First-principles data

tetragonal BaTiO3 [P4mm], on the lattice of PbTiO3 | PET-MAD-S 1.6 (machine-learned potential) (remark: without LO-TO splitting) | maximum zone-center phonon frequency (no LO-TO splitting) 627 cm-1 [experiment: unstrained BaTiO3 (P4mm): highest zone-centre phonon = 515 cm⁻¹ (single crystal, Raman)]